Simulation summary

According to DFT (PBEsol), tetragonal GeHfO8SiTi [I-4m2] (under 10 GPa pressure) has a m_e* of 0.40 mₑ.
At the HSEsol level, SiGe11 [P3m1] (+1.5% uniaxial strain along [11-20]) (remark: doubtful: the step to a band edge, which was taken from another method's bands, may not hold here) shows a calculated E_gap of 0.0 eV.
At the DFT (PBE) level, trigonal CaCdTe3Zn [P3m1] shows a volumetric mass density of 4.548 g/cm³, a ⟨d_NN⟩ of 2.806 angstrom, a cell parameter a of 4.642 angstrom, a c lattice constant of 11.75 angstrom and an average distance from the Ca site to its 4 nearest neighbors of 3.025 angstrom.
At the SCAN level, Ge2BiSb3Te8 [Cm] (at 4 GPa) shows a calculated E_gap of 0.0 eV.
At the DFT-LDA level, a sheet of BiSb3Te6 shows a m_e* of 0.09 mₑ.
When P2Zn (P43212) is measured, the volume is 19.99 Å³/atom (diffraction). According to DFT (PBEsol), alpha-P2Zn [P43212] has a volume per atom of 19 Å³ per atom.
At the HSE06@PBE level, monoclinic Ba3Br4O2Sr [Cm] (using the Ba3SrO2I4 cell parameters) shows a calculated E_gap of 4.5 eV.
At the TPSS level, SnSi7C8 [Pm] (remark: doubtful: it includes the strain energy of another functional's geometry) shows a formation enthalpy of -0.2 eV/atom.